Computed values

| Compound | Space group | Theory | Calculated bandgap [eV] | measured |
|---|---|---|---|---|
| tetragonal KAgAl2Cl8 | I-4, tetragonal | HSE06 | 5.2 | - |
| cubic Rb3SbO3 | P213, cubic | r²SCAN | 3.6 | - |
| rhombohedral ZnCN2 | R3m, rhombohedral | HSE06 | 4.0 | ZnCN2 (I-42d): band gap = 4.32 eV (indirect gap) |
| PbI2 | P63/mmc | HSE06 | 2.6 | PbI2 (hexagonal, P-3m1): band gap = 2.3 eV (300 K, direct) |
| Nb3O4N2Br | Pmm2 | HSE06 | 1.8 | - |
| rhombohedral KBi2InO6 | R3, rhombohedral | HSE06 | 1.8 | - |
| CdGeO3 | C2/c | HSE06 | 3.3 | - |
| pyrite-type RuS2 | Pa-3, cubic | DD-r2SCANH with spin-orbit coupling | 1.3 | band gap = 1.4 eV |
| monoclinic Cs2TeO4 | C2/m, monoclinic | HSE06 | 4.8 | - |
| trigonal Cs2ThCl6 | P-3m1, trigonal | DD-r2SCANH with spin-orbit coupling | 8.1 | - |
| monoclinic WS4 | C2, monoclinic | an optimally tuned hybrid with spin-orbit coupling | 1.9 | - |
| cubic NH4GaHBr3 | P213, cubic | HSE06+D3 | 6.0 | - |
| BaSb2O6 | P-31m | DD-r2SCANH with spin-orbit coupling | 6.5 | - |
| 2H β-GaSe | - | DD-r2SCANH with spin-orbit coupling | 2.2 | band gap = 2.0 eV |
| hexagonal NaI | P63/mmc, hexagonal | DD-RSH-CAM with spin-orbit coupling | 5.8 | NaI (phase not stated): band gap = 5.9 eV (Tl-activated, approximate) |
| tetragonal Cs2PdAuCl5 | P4/mmm, tetragonal | HSE06 | 1.8 | - |
| BaAlSiH | P-3m1 | HSE06 | 0.3 | - |
| orthorhombic PdGeS3 | Pmma, orthorhombic | HSE06 | 2.5 | - |
| tetragonal Li6BeO4 | P42/nmc, tetragonal | HSE06 | 7.2 | - |
| matlockite-type BaBrF | - | HSE06 | 6.1 | band gap = 8.3 eV (excitation spectrum threshold) |
| cubic Sc3Ga5O12 | Ia-3d, cubic | HSE06 | 5.5 | - |
| tetragonal Ra2LaTaO6 | I4/m, tetragonal | GW (G0W0 from r2SCAN) | 5.3 | - |
| cubic NaAg2Sn | Fm-3m, cubic | r²SCAN | 0.0 | - |
| cubic K3Bi | Fm-3m, cubic | HSE06 | 0.8 | - |